Relaxed structures from a DFT study of interstitial Fe in WO3 (P21/c)

They can include metastable forms and reference structures, such as a clean host or a free molecule. Learned potentials proposed many of the starting structures, and made any amorphous part.

A periodic cell (1 Fe, 48 O and 16 W atoms, charge +6, net moment 4 μB), relaxed in DD-RSH-CAM with forces of up to 0.26 eV/Å left:
65
Lattice="0 -10.3897 0 10.5708 0 0.0118 5.0934 -5.1948 7.7434" pbc="T T T"
O 4.136 -6.8 0.023
O 9.509 -6.787 0.037
O 9.249 -1.578 0.039
O 1.449 -3.634 0.054
O 3.989 -1.482 0.055
O 1.165 -8.278 0.318
Fe 0.692 -6.429 0.428
O 2.274 -5.65 1.353
W 6.541 -9.123 1.638
O 7.676 -5.268 1.646
O 10.475 -5.145 1.635
O 4.958 -4.962 1.637
W 6.352 -3.887 1.597
O 2.462 -10.537 1.673
O 10.374 -10.258 1.719
O 7.73 -10.508 1.775
O 5.049 -10.174 1.798
W 1.246 -3.688 1.758
W 11.791 -9.26 1.877
O 8.036 -7.918 2.06
O 7.953 -2.753 2.142
O 5.397 -2.359 2.131
O 10.649 -2.436 2.069
W 9.021 -11.75 2.198
W 3.952 -11.651 2.209
O 2.852 -7.986 2.239
O 5.539 -7.59 2.171
W 4.003 -6.68 2.212
W 8.946 -6.4 2.188
O 2.79 -2.736 2.164
O 10.717 -7.547 2.287
O 6.415 -4.258 3.733
O 11.767 -9.288 3.807
O 11.881 -4.216 3.772
O 9.184 -11.482 3.878
O 3.877 -11.369 3.938
O 6.503 -9.404 3.899
O 3.93 -6.217 3.866
O 8.988 -6.163 3.872
W 6.305 -3.963 5.409
O 5.181 -13.01 5.522
W 11.793 -4.132 5.521
O 10.38 -13.127 5.584
O 7.753 -12.971 5.628
W 6.591 -9.267 5.596
W 11.658 -8.913 5.556
O 10.288 -7.849 5.551
O 12.976 -7.674 5.6
O 13.028 -12.882 5.722
O 5.085 -7.944 5.717
O 7.704 -7.706 5.698
W 14.244 -11.638 5.941
O 7.972 -10.402 5.948
O 10.505 -5.345 5.851
O 13.183 -5.123 5.943
O 10.664 -10.483 5.995
O 13.228 -10.237 6.043
O 5.229 -5.27 6.013
W 9.372 -11.727 6.072
W 14.498 -6.651 6.082
W 8.925 -6.421 6.109
O 7.84 -4.987 6.086
O 5.397 -10.57 6.216
O 11.656 -14.127 7.688
O 11.612 -8.757 7.653

A periodic cell (1 Fe, 48 O and 16 W atoms, charge +6, net moment 2 μB), relaxed in DD-RSH-CAM with forces of up to 0.12 eV/Å left:
65
Lattice="0 -10.3897 0 10.5708 0 0.0118 5.0934 -5.1948 7.7434" pbc="T T T"
O 4.142 -6.796 0.027
O 9.389 -6.783 0.013
O 9.235 -1.582 0.048
O 3.969 -1.491 0.044
O 1.478 -3.648 0.069
Fe 0.746 -6.37 0.233
O 1.175 -8.299 0.268
O 2.346 -5.584 1.448
W 6.547 -9.116 1.628
O 10.488 -5.135 1.609
W 6.362 -3.882 1.596
O 2.48 -10.518 1.67
O 10.389 -10.25 1.719
O 7.689 -5.241 1.674
O 4.976 -4.973 1.66
O 7.751 -10.485 1.772
O 5.068 -10.18 1.782
W 1.237 -9.248 1.832
W 1.238 -3.694 1.776
O 8.034 -7.899 2.071
O 5.399 -2.359 2.12
O 10.649 -2.423 2.078
W 3.958 -11.651 2.224
W 9.026 -11.738 2.209
O 2.842 -7.964 2.225
O 5.541 -7.597 2.175
O 10.73 -7.526 2.198
W 4.014 -6.667 2.235
W 8.968 -6.389 2.172
O 2.778 -2.715 2.188
O 7.947 -2.732 2.151
O 11.749 -9.254 3.79
O 6.395 -4.244 3.763
O 11.863 -4.242 3.773
O 9.178 -11.471 3.891
O 3.91 -11.366 3.942
O 6.493 -9.424 3.921
O 3.95 -6.242 3.898
O 9.047 -6.166 3.86
W 6.291 -3.968 5.436
O 5.122 -13.045 5.549
W 11.655 -8.918 5.539
W 11.793 -4.143 5.522
O 10.348 -13.159 5.585
O 7.731 -12.959 5.644
W 6.603 -9.245 5.606
O 10.268 -7.866 5.566
O 12.957 -7.666 5.602
O 12.965 -12.88 5.667
O 7.681 -7.697 5.673
O 5.05 -8.009 5.75
O 10.518 -5.362 5.879
O 13.19 -5.124 5.945
W 14.193 -11.666 5.965
O 10.669 -10.503 5.978
O 7.966 -10.396 5.973
O 13.221 -10.228 5.999
O 5.245 -5.322 6.032
W 9.378 -11.738 6.073
W 14.494 -6.67 6.094
W 8.935 -6.42 6.103
O 7.852 -4.981 6.068
O 5.438 -10.632 6.295
O 11.667 -14.108 7.679
O 11.608 -8.772 7.654

A periodic cell (1 Fe, 48 O and 16 W atoms, charge +4, net moment 2 μB), relaxed in DD-RSH-CAM with forces of up to 0.20 eV/Å left:
65
Lattice="0 -10.3897 0 10.5708 0 0.0118 5.0934 -5.1948 7.7434" pbc="T T T"
O 4.017 -6.761 0.009
O 9.455 -6.732 0.034
O 1.378 -3.777 0.037
O 9.284 -1.528 0.049
Fe 1.113 -6.349 0.121
O 4.013 -1.525 0.077
O 1.191 -8.458 0.258
O 2.373 -5.543 1.643
W 6.406 -3.94 1.643
O 2.453 -10.602 1.666
W 6.637 -8.944 1.69
O 10.418 -5.199 1.712
O 7.717 -10.544 1.849
O 10.373 -10.3 1.771
O 5.086 -10.197 1.828
W 1.234 -9.287 1.828
O 7.694 -5.339 1.755
O 5.04 -5.03 1.757
W 1.355 -3.738 1.777
O 8.146 -7.953 2.012
O 5.473 -7.607 2.048
W 4.053 -11.596 2.06
O 2.809 -2.769 2.113
O 7.992 -2.802 2.056
O 10.671 -2.522 2.07
O 5.41 -2.402 2.125
W 9.019 -11.755 2.182
O 2.845 -8.07 2.221
W 3.809 -6.606 2.213
W 9.098 -6.33 2.239
O 10.747 -7.608 2.37
O 11.77 -9.303 3.833
O 11.851 -4.195 3.833
O 6.516 -4.112 3.817
O 9.151 -11.582 3.891
O 3.838 -11.409 3.886
O 6.505 -9.317 3.873
O 3.896 -6.281 3.903
O 9.035 -6.192 3.949
W 6.417 -3.785 5.492
O 4.978 -13.147 5.605
W 6.546 -9.241 5.586
W 11.676 -8.912 5.57
O 10.241 -7.907 5.592
W 11.782 -4.14 5.576
O 10.353 -13.186 5.665
O 7.63 -12.867 5.719
O 12.956 -12.866 5.727
W 14.216 -11.631 5.732
O 5.012 -8.004 5.72
O 7.637 -7.669 5.731
O 12.929 -7.662 5.662
O 10.593 -10.537 5.947
O 7.933 -10.311 5.935
O 10.543 -5.397 5.915
W 9.31 -11.778 6.041
O 13.207 -10.239 6.009
O 5.329 -5.333 6.029
O 13.22 -5.104 5.958
O 5.355 -10.653 6.102
W 4.007 -6.559 6.08
W 8.926 -6.448 6.095
O 7.869 -5.041 6.125
O 11.711 -14.131 7.722
O 11.592 -8.873 7.684

A periodic cell (1 Fe, 48 O and 16 W atoms, charge +4, net moment 6 μB), relaxed in DD-RSH-CAM with forces of up to 0.34 eV/Å left:
65
Lattice="0 -10.3897 0 10.5708 0 0.0118 5.0934 -5.1948 7.7434" pbc="T T T"
O 9.406 -6.802 0.028
O 1.413 -3.749 0.049
O 9.303 -1.541 0.02
O 4.01 -1.505 0.07
Fe 0.891 -6.248 0.228
O 1.162 -8.185 0.431
O 2.343 -5.604 1.531
O 10.46 -5.257 1.636
W 6.36 -3.889 1.62
O 2.462 -10.557 1.691
O 10.392 -10.284 1.71
W 6.603 -8.972 1.674
O 7.684 -5.301 1.694
O 5.011 -4.996 1.698
O 7.73 -10.522 1.808
O 5.09 -10.171 1.842
W 1.373 -3.721 1.794
W 11.784 -9.248 1.927
O 7.983 -2.775 2.036
W 9.024 -11.747 2.145
O 8.095 -7.932 2.075
O 5.473 -7.586 2.053
O 2.81 -2.745 2.146
O 10.673 -2.534 2.068
O 5.397 -2.379 2.112
W 4.015 -11.547 2.216
W 3.824 -6.617 2.196
W 9.026 -6.342 2.208
O 2.876 -8.073 2.295
O 10.693 -7.63 2.455
O 6.529 -4.151 3.742
O 9.171 -11.555 3.846
O 11.774 -9.365 3.837
O 11.866 -4.261 3.793
O 3.905 -11.389 3.942
O 6.508 -9.358 3.884
O 3.904 -6.226 3.874
O 9.013 -6.125 3.903
W 6.438 -3.807 5.415
W 11.799 -4.141 5.537
O 5.01 -13.16 5.551
O 10.354 -13.209 5.593
W 6.599 -9.235 5.588
W 11.686 -8.935 5.6
O 10.259 -7.914 5.574
O 12.949 -7.697 5.623
O 7.657 -12.91 5.662
O 12.94 -12.907 5.689
O 5.02 -8.028 5.701
O 7.659 -7.697 5.711
O 7.967 -10.342 5.93
O 10.536 -5.388 5.911
O 13.2 -5.143 5.946
W 9.323 -11.803 6.027
W 14.213 -11.718 6.011
O 10.613 -10.561 5.955
O 13.22 -10.283 6.036
W 4.026 -6.578 6.048
O 5.324 -5.331 5.999
W 8.951 -6.434 6.129
O 7.833 -5.058 6.13
O 5.447 -10.686 6.235
O 11.704 -14.112 7.711
O 9.149 -12.022 7.73
O 11.597 -8.835 7.651

A periodic cell (48 O and 16 W atoms), relaxed in HSE06 with forces of up to 0.20 eV/Å left:
64
Lattice="0 -10.3897 0 10.5708 0 0.0118 5.0934 -5.1948 7.7434" pbc="T T T"
O 3.955 -6.778 0.045
O 9.247 -6.734 0.049
O 3.948 -1.535 0.05
O 9.248 -1.58 0.051
O 2.451 -10.484 1.728
O 5.056 -10.211 1.727
O 10.339 -10.21 1.721
W 6.525 -9.176 1.66
W 1.225 -9.145 1.665
O 7.737 -5.288 1.732
O 5.05 -5.016 1.711
O 10.336 -5.014 1.726
W 1.239 -3.981 1.656
W 6.508 -3.951 1.674
O 7.753 -10.504 1.753
O 2.462 -5.312 1.752
O 8.007 -7.915 2.14
O 5.423 -7.605 2.114
O 2.712 -2.722 2.146
O 10.699 -2.414 2.127
W 3.886 -11.758 2.21
W 9.204 -11.769 2.215
O 2.724 -7.917 2.165
O 10.689 -7.588 2.161
W 3.925 -6.577 2.209
W 9.178 -6.561 2.215
O 7.999 -2.716 2.173
O 5.391 -2.399 2.163
O 6.501 -9.349 3.827
O 11.735 -9.346 3.848
O 6.456 -4.162 3.838
O 11.774 -4.171 3.829
O 3.831 -11.386 3.912
O 9.199 -11.425 3.923
O 3.92 -6.234 3.915
O 9.125 -6.199 3.918
W 6.587 -9.107 5.549
W 11.695 -8.961 5.548
W 6.407 -3.769 5.535
O 4.9 -13.159 5.591
O 10.231 -13.201 5.648
O 7.6 -12.819 5.585
O 12.891 -12.828 5.604
O 4.946 -8.003 5.645
O 10.191 -7.958 5.615
O 7.61 -7.626 5.605
O 12.897 -7.63 5.595
W 11.869 -3.922 5.551
O 5.272 -10.547 5.993
O 7.907 -10.282 5.954
O 13.145 -10.237 6.045
O 5.3 -5.356 6.048
O 10.572 -5.361 6.01
O 13.204 -5.086 5.954
O 7.878 -5.03 6.028
W 9.229 -11.743 6.071
W 14.365 -11.567 6.086
O 10.571 -10.552 6.052
W 14.52 -6.543 6.078
W 9.08 -6.37 6.088
O 6.372 -13.972 7.705
O 11.696 -14.048 7.694
O 6.413 -8.852 7.688
O 11.656 -8.775 7.716

A periodic cell (48 O and 16 W atoms), relaxed in DD-RSH-CAM with forces of up to 0.33 eV/Å left:
64
Lattice="0 -10.3897 0 10.5708 0 0.0118 5.0934 -5.1948 7.7434" pbc="T T T"
O 3.996 -6.723 0.04
O 9.238 -6.672 0.043
O 3.965 -1.476 0.032
O 9.271 -1.519 0.042
W 1.23 -9.164 1.67
W 6.543 -9.187 1.666
W 1.258 -3.993 1.662
W 6.515 -3.966 1.668
O 7.804 -10.471 1.798
O 2.503 -10.449 1.78
O 5.11 -10.26 1.777
O 10.392 -10.262 1.782
O 2.519 -5.272 1.786
O 7.785 -5.248 1.779
O 5.106 -5.068 1.773
O 10.398 -5.066 1.777
O 2.686 -7.879 2.089
O 7.967 -7.877 2.083
O 5.383 -7.661 2.095
O 10.643 -7.639 2.11
O 2.686 -2.679 2.087
O 7.968 -2.685 2.101
O 10.664 -2.463 2.087
O 5.362 -2.445 2.098
W 3.896 -11.76 2.203
W 9.205 -11.79 2.209
W 3.924 -6.595 2.2
W 9.181 -6.568 2.2
O 6.511 -9.313 3.842
O 11.754 -9.275 3.847
O 6.467 -4.085 3.843
O 11.803 -4.117 3.835
O 3.856 -11.469 3.903
O 9.186 -11.516 3.914
O 3.898 -6.318 3.905
O 9.125 -6.274 3.901
W 11.705 -8.968 5.547
W 11.878 -3.936 5.549
W 6.422 -3.773 5.54
O 4.967 -13.112 5.64
W 6.594 -9.126 5.554
O 10.25 -7.922 5.644
O 7.673 -7.701 5.648
O 10.294 -13.161 5.689
O 7.662 -12.891 5.654
O 12.954 -12.896 5.655
O 5.008 -7.963 5.691
O 12.944 -7.687 5.657
O 7.863 -10.352 5.926
O 10.512 -5.313 5.949
O 13.147 -5.152 5.928
O 5.227 -10.509 5.963
O 10.525 -10.515 5.983
O 13.109 -10.297 5.975
O 5.24 -5.314 5.976
O 7.817 -5.108 5.976
W 9.239 -11.751 6.07
W 14.366 -11.571 6.083
W 14.522 -6.55 6.075
W 9.078 -6.377 6.074
O 6.363 -14.069 7.713
O 11.694 -14.124 7.705
O 6.418 -8.919 7.699
O 11.648 -8.872 7.708

A periodic cell (1 Fe, 48 O and 16 W atoms, charge +6, net moment 4 μB), relaxed in HSE06 with forces of up to 0.15 eV/Å left:
65
Lattice="0 -10.3897 0 10.5708 0 0.0118 5.0934 -5.1948 7.7434" pbc="T T T"
O 4.127 -6.838 0.04
O 9.368 -6.808 0.013
O 1.481 -3.588 0.052
O 3.954 -1.55 0.055
O 9.23 -1.639 0.054
Fe 0.756 -6.371 0.237
O 1.196 -8.276 0.25
O 2.331 -5.586 1.431
W 6.537 -9.107 1.627
O 7.677 -5.295 1.637
O 10.473 -5.107 1.582
O 4.948 -4.947 1.631
W 6.378 -3.894 1.601
O 2.445 -10.552 1.654
O 7.699 -10.537 1.72
O 10.339 -10.227 1.678
O 5.03 -10.146 1.734
W 1.22 -9.254 1.836
W 1.249 -3.693 1.773
O 8.076 -7.95 2.125
O 10.676 -2.401 2.125
W 3.968 -11.658 2.225
W 9.017 -11.739 2.21
O 5.564 -7.563 2.208
O 10.782 -7.496 2.198
W 4 -6.657 2.24
W 8.989 -6.415 2.178
O 7.98 -2.783 2.199
O 2.812 -2.746 2.229
O 5.442 -2.337 2.159
O 2.859 -7.995 2.255
O 11.738 -9.314 3.791
O 6.413 -4.311 3.753
O 11.873 -4.287 3.775
O 9.167 -11.41 3.896
O 3.914 -11.31 3.946
O 6.498 -9.466 3.895
O 3.934 -6.19 3.911
O 9.064 -6.125 3.873
W 6.301 -3.969 5.43
O 10.302 -13.196 5.539
O 5.081 -13.077 5.5
W 11.654 -8.918 5.548
O 10.214 -7.914 5.548
W 11.801 -4.136 5.531
O 7.707 -12.939 5.611
O 12.919 -12.829 5.629
W 6.605 -9.231 5.59
O 7.633 -7.65 5.62
O 12.911 -7.61 5.558
O 5.008 -8.044 5.706
O 10.558 -5.402 5.929
W 14.19 -11.649 5.968
O 10.707 -10.545 6.017
O 7.995 -10.352 6.001
O 13.251 -10.172 6.038
O 13.236 -5.071 5.993
W 9.371 -11.745 6.074
W 14.494 -6.662 6.089
W 8.942 -6.418 6.108
O 5.294 -5.357 6.075
O 7.886 -4.945 6.109
O 5.459 -10.662 6.302
O 11.669 -14.037 7.671
O 11.624 -8.729 7.651

A periodic cell (1 Fe, 48 O and 16 W atoms, charge +5, net moment 7 μB), relaxed in HSE06:
65
Lattice="0 -10.3897 0 10.5708 0 0.0118 5.0934 -5.1948 7.7434" pbc="T T T"
O 4.016 -6.801 0.017
O 1.302 -8.465 0.138
O 3.949 -1.641 0.104
O 9.259 -1.566 0.05
Fe 0.877 -6.603 0.418
O 2.22 -5.54 1.486
O 10.42 -5.093 1.623
W 6.499 -3.997 1.629
O 2.412 -10.62 1.708
O 4.998 -10.161 1.677
O 10.328 -10.212 1.701
W 6.512 -9.094 1.663
O 7.774 -5.353 1.662
O 5.013 -4.971 1.686
W 1.41 -3.689 1.711
O 7.675 -10.552 1.781
W 1.259 -9.289 1.826
O 5.446 -7.576 2.114
O 10.716 -7.427 2.126
O 10.708 -2.473 2.094
W 4.084 -11.683 2.229
W 9.065 -11.748 2.182
O 2.799 -8.001 2.225
W 3.879 -6.598 2.194
O 8.03 -2.796 2.152
O 5.5 -2.371 2.17
O 8.023 -8.009 2.295
W 9.055 -6.567 2.313
O 2.885 -2.798 2.252
O 11.741 -9.308 3.79
O 11.801 -4.295 3.788
O 6.515 -4.223 3.812
O 9.204 -11.45 3.879
O 3.972 -11.347 3.946
O 6.389 -9.435 3.865
O 3.893 -6.194 3.881
O 9.087 -6.12 3.97
W 6.602 -9.092 5.542
O 7.672 -7.65 5.509
W 11.771 -4.116 5.519
W 6.462 -3.795 5.485
O 10.309 -13.221 5.61
O 5.027 -13.072 5.551
O 7.7 -12.9 5.568
O 12.866 -12.863 5.592
W 11.705 -8.921 5.554
O 10.233 -7.939 5.604
O 12.925 -7.631 5.585
O 4.976 -8.051 5.706
W 9.303 -11.768 6.042
W 14.173 -11.748 5.98
O 10.621 -10.55 5.992
O 7.872 -10.351 5.955
O 13.254 -10.233 6.002
O 10.562 -5.411 6.048
O 13.212 -5.088 5.967
W 14.559 -6.541 6.086
O 5.311 -5.325 6.058
W 9.006 -6.42 6.164
O 7.854 -5.065 6.182
O 5.483 -10.656 6.389
O 11.742 -14.024 7.715
O 14.443 -12.015 7.741
O 11.682 -8.823 7.675
O 6.56 -8.681 7.736

A periodic cell (1 Fe, 48 O and 16 W atoms, charge +4, net moment 6 μB), relaxed in HSE06 with forces of up to 0.12 eV/Å left:
65
Lattice="0 -10.3897 0 10.5708 0 0.0118 5.0934 -5.1948 7.7434" pbc="T T T"
O 9.376 -6.843 0.027
O 1.416 -3.659 0.029
O 9.29 -1.605 0.032
O 3.991 -1.57 0.08
Fe 0.909 -6.269 0.217
O 1.177 -8.188 0.395
O 2.335 -5.602 1.501
O 10.448 -5.228 1.601
W 6.37 -3.896 1.624
O 2.432 -10.591 1.669
O 10.345 -10.256 1.679
W 6.607 -8.974 1.674
O 7.662 -5.352 1.66
O 4.983 -4.973 1.659
O 7.686 -10.576 1.758
O 5.062 -10.144 1.787
W 1.376 -3.721 1.782
W 11.776 -9.258 1.921
O 8.129 -7.978 2.13
O 5.499 -7.561 2.089
O 8.019 -2.831 2.103
O 10.697 -2.505 2.111
W 9.019 -11.756 2.156
W 4.022 -11.555 2.216
W 3.826 -6.618 2.196
W 9.043 -6.356 2.212
O 2.842 -2.775 2.188
O 5.439 -2.356 2.155
O 2.884 -8.092 2.317
O 10.737 -7.599 2.457
O 6.518 -4.214 3.746
O 11.76 -9.421 3.834
O 11.87 -4.311 3.788
O 9.164 -11.489 3.864
O 3.91 -11.334 3.948
O 6.521 -9.412 3.867
O 3.903 -6.183 3.88
O 9.022 -6.069 3.909
W 6.426 -3.809 5.423
O 4.968 -13.185 5.526
O 10.318 -13.24 5.549
O 10.222 -7.939 5.547
W 11.803 -4.14 5.538
O 7.627 -12.874 5.623
O 12.896 -12.861 5.641
W 6.603 -9.224 5.581
W 11.684 -8.928 5.596
O 7.627 -7.651 5.646
O 12.923 -7.65 5.573
O 4.994 -8.055 5.659
W 9.321 -11.806 6.034
W 14.204 -11.706 6.017
O 10.643 -10.586 6.003
O 7.995 -10.304 5.981
O 5.359 -5.359 6.048
O 10.57 -5.422 5.961
O 13.243 -5.101 5.985
O 13.235 -10.232 6.07
W 4.023 -6.58 6.053
W 8.948 -6.426 6.133
O 5.459 -10.703 6.245
O 7.863 -5.013 6.181
O 11.719 -14.051 7.699
O 9.15 -12.078 7.746
O 11.616 -8.776 7.652

A periodic cell (1 Fe, 48 O and 16 W atoms, charge +6, net moment 4 μB), relaxed in DD-RSH-CAM with forces of up to 0.15 eV/Å left:
65
Lattice="0 -10.3897 0 10.5708 0 0.0118 5.0934 -5.1948 7.7434" pbc="T T T"
O 4.155 -6.757 0.047
O 9.375 -6.799 0.019
O 3.996 -1.569 0.043
O 9.357 -1.548 0.048
O 1.357 -3.559 0.074
O 1.209 -8.352 0.212
Fe 0.753 -6.411 0.234
O 2.344 -5.555 1.416
O 2.497 -10.543 1.638
W 6.512 -9.133 1.609
O 10.487 -5.134 1.623
W 6.398 -3.885 1.609
O 7.753 -10.47 1.682
O 7.71 -5.248 1.704
O 5.005 -4.973 1.744
O 5.057 -10.203 1.771
O 10.408 -10.238 1.752
W 1.286 -9.262 1.812
W 1.189 -3.691 1.774
O 8.009 -7.911 2.078
O 10.725 -7.519 2.126
O 7.972 -2.708 2.064
O 5.422 -2.365 2.123
W 3.956 -11.706 2.224
W 9.026 -11.697 2.206
O 2.825 -7.942 2.189
O 5.519 -7.617 2.217
W 4.017 -6.651 2.24
W 8.963 -6.424 2.189
O 2.777 -2.742 2.176
O 10.639 -2.415 2.199
O 11.812 -9.229 3.765
O 11.91 -4.302 3.787
O 6.545 -4.106 3.803
O 3.9 -11.412 3.938
O 9.033 -11.407 3.885
O 6.495 -9.492 3.913
O 3.91 -6.229 3.902
O 9.07 -6.212 3.875
O 10.378 -13.1 5.452
W 11.726 -8.915 5.528
W 11.815 -4.175 5.521
W 6.477 -3.778 5.471
O 5.042 -13.109 5.571
W 6.454 -9.172 5.578
O 5.017 -8.03 5.642
O 10.316 -7.867 5.573
O 7.681 -7.771 5.645
O 7.774 -12.925 5.688
O 12.9 -12.91 5.68
O 12.991 -7.696 5.654
O 10.623 -10.554 5.878
O 10.467 -5.282 5.88
W 14.187 -11.734 5.972
O 13.211 -10.29 5.984
O 5.304 -5.306 6.018
O 13.197 -5.167 6.004
W 9.176 -11.584 6.106
W 4.011 -6.519 6.091
W 8.933 -6.492 6.107
O 7.806 -5.127 6.098
O 7.938 -10.296 6.152
O 5.452 -10.676 6.298
O 11.609 -14.081 7.665
O 11.588 -8.857 7.653

A periodic cell (1 Fe, 48 O and 16 W atoms, charge +6, net moment 8 μB), relaxed in DD-RSH-CAM with forces of up to 0.20 eV/Å left:
65
Lattice="0 -10.3897 0 10.5708 0 0.0118 5.0934 -5.1948 7.7434" pbc="T T T"
O 9.36 -6.796 0.015
O 3.998 -1.588 0.046
O 4.129 -6.74 0.051
O 1.34 -3.565 0.075
O 9.36 -1.539 0.052
O 1.273 -8.41 0.171
Fe 0.754 -6.483 0.244
O 2.339 -5.551 1.425
O 2.505 -10.568 1.623
W 6.489 -9.14 1.615
W 6.413 -3.878 1.602
O 7.762 -10.445 1.692
O 7.72 -5.225 1.683
O 10.527 -5.185 1.654
O 5.014 -4.963 1.738
O 5.049 -10.203 1.759
O 10.424 -10.224 1.752
W 1.329 -9.27 1.793
W 1.186 -3.709 1.774
O 7.998 -7.893 2.101
O 10.626 -7.562 2.088
O 7.972 -2.684 2.063
O 5.439 -2.354 2.128
W 3.957 -11.737 2.224
W 9.036 -11.679 2.202
O 2.8 -7.916 2.197
O 5.504 -7.609 2.215
W 4.016 -6.63 2.238
W 8.943 -6.415 2.219
O 2.788 -2.767 2.18
O 10.632 -2.435 2.199
O 11.835 -9.246 3.758
O 11.908 -4.303 3.795
O 6.549 -4.106 3.802
O 3.902 -11.418 3.933
O 9.057 -11.39 3.881
O 6.471 -9.488 3.912
O 3.908 -6.205 3.898
O 9.024 -6.168 3.899
O 10.377 -13.093 5.46
W 11.731 -8.912 5.517
W 11.809 -4.174 5.528
W 6.491 -3.779 5.476
O 5.06 -13.106 5.587
W 6.438 -9.182 5.582
O 5.015 -8.02 5.644
O 10.316 -7.868 5.555
O 12.994 -7.69 5.642
O 7.791 -12.919 5.677
O 12.902 -12.911 5.67
O 7.675 -7.77 5.654
O 10.631 -10.551 5.886
O 10.463 -5.282 5.885
W 14.19 -11.732 5.976
O 13.219 -10.286 5.986
O 5.303 -5.301 6.014
O 13.191 -5.165 6.015
W 9.177 -11.577 6.105
O 7.941 -10.285 6.13
W 4.008 -6.511 6.093
W 8.926 -6.501 6.108
O 7.807 -5.126 6.114
O 5.457 -10.683 6.298
O 11.597 -8.839 7.646
O 11.604 -14.073 7.673

A periodic cell (1 Fe, 48 O and 16 W atoms, charge +5, net moment 3 μB), relaxed in DD-RSH-CAM with forces of up to 0.16 eV/Å left:
65
Lattice="0 -10.3897 0 10.5708 0 0.0118 5.0934 -5.1948 7.7434" pbc="T T T"
O 6.657 -8.861 0.008
O 4.047 -6.751 0.013
O 1.437 -3.559 0.049
O 3.946 -1.601 0.108
O 9.296 -1.502 0.059
O 1.27 -8.434 0.158
Fe 0.883 -6.536 0.322
O 2.221 -5.543 1.509
O 10.371 -5.119 1.591
W 6.534 -4.026 1.63
O 2.425 -10.562 1.695
O 5.034 -10.191 1.698
W 6.523 -9.069 1.69
O 7.827 -5.339 1.701
O 5.067 -5.008 1.738
O 7.697 -10.513 1.838
O 10.361 -10.215 1.753
W 1.267 -9.26 1.816
W 1.396 -3.703 1.756
W 4.1 -11.699 2.09
O 5.417 -7.617 2.106
O 10.706 -7.366 2.091
O 7.998 -2.751 2.084
O 10.665 -2.524 2.094
O 5.462 -2.402 2.106
W 9.063 -11.732 2.176
O 2.794 -7.985 2.19
W 3.858 -6.589 2.184
O 2.846 -2.753 2.216
O 8.024 -7.99 2.273
W 9.069 -6.572 2.356
O 11.738 -9.216 3.785
O 11.81 -4.252 3.821
O 6.563 -4.162 3.797
O 9.191 -11.513 3.871
O 3.969 -11.368 3.875
O 6.382 -9.434 3.94
O 3.869 -6.232 3.862
O 9.056 -6.185 4.016
W 11.688 -8.9 5.544
W 6.469 -3.791 5.473
O 5.049 -13.123 5.557
O 7.731 -12.926 5.635
O 13.016 -12.891 5.631
W 6.553 -9.219 5.628
O 10.258 -7.892 5.639
O 12.941 -7.661 5.648
W 11.767 -4.128 5.553
O 10.406 -13.145 5.658
W 14.252 -11.646 5.729
O 4.988 -8.028 5.746
O 7.658 -7.725 5.653
O 10.59 -10.502 5.943
O 13.22 -10.257 5.929
W 9.315 -11.753 6.048
O 7.899 -10.358 5.97
O 10.493 -5.359 5.99
O 5.298 -5.321 5.996
O 13.173 -5.126 5.969
W 4.006 -6.549 6.084
W 8.941 -6.454 6.136
O 7.818 -5.106 6.173
O 5.383 -10.717 6.404
O 14.415 -12.015 7.73
O 11.683 -8.902 7.684

A periodic cell (48 O and 16 W atoms), relaxed in DD-RSH-CAM with forces of up to 0.16 eV/Å left:
64
Lattice="0 -10.3897 0 10.5708 0 0.0118 5.0934 -5.1948 7.7434" pbc="T T T"
O 3.957 -6.69 0.034
O 9.275 -6.64 0.039
O 9.245 -1.5 0.043
O 3.979 -1.447 0.048
W 1.257 -9.169 1.661
W 6.483 -9.106 1.676
W 6.544 -3.978 1.676
W 1.195 -3.912 1.674
O 2.528 -10.43 1.78
O 7.817 -10.422 1.83
O 5.129 -10.257 1.796
O 10.418 -10.261 1.757
O 2.531 -5.228 1.829
O 7.817 -5.239 1.79
O 5.131 -5.064 1.761
O 10.412 -5.068 1.808
O 5.367 -7.632 2.043
O 2.68 -7.857 2.113
O 7.973 -7.857 2.062
O 10.657 -7.644 2.105
O 2.686 -2.667 2.07
O 7.965 -2.661 2.124
O 5.37 -2.446 2.113
O 10.651 -2.444 2.053
W 3.917 -11.774 2.203
W 9.139 -11.712 2.2
W 9.204 -6.58 2.21
W 3.854 -6.519 2.199
O 6.515 -9.253 3.836
O 11.745 -9.274 3.85
O 6.464 -4.089 3.845
O 11.79 -4.066 3.846
O 3.844 -11.479 3.904
O 9.206 -11.485 3.908
O 3.916 -6.296 3.907
O 9.141 -6.305 3.915
W 11.711 -8.961 5.547
W 6.427 -3.766 5.542
O 4.976 -13.098 5.644
O 7.664 -12.869 5.632
W 6.588 -9.114 5.552
O 12.948 -7.68 5.645
W 11.869 -3.919 5.562
O 10.285 -13.149 5.706
O 12.956 -12.882 5.686
O 5.006 -7.941 5.7
O 10.252 -7.918 5.669
O 7.665 -7.681 5.692
O 5.233 -10.487 5.926
O 7.866 -10.328 5.901
O 10.522 -5.31 5.943
O 13.148 -5.138 5.91
O 10.534 -10.505 5.996
O 13.114 -10.289 5.976
O 5.243 -5.296 5.995
O 7.839 -5.088 5.966
W 9.236 -11.727 6.068
W 14.371 -11.564 6.08
W 14.522 -6.53 6.077
W 9.082 -6.374 6.085
O 6.399 -14.053 7.704
O 11.68 -14.121 7.705
O 6.393 -8.933 7.705
O 11.682 -8.862 7.722
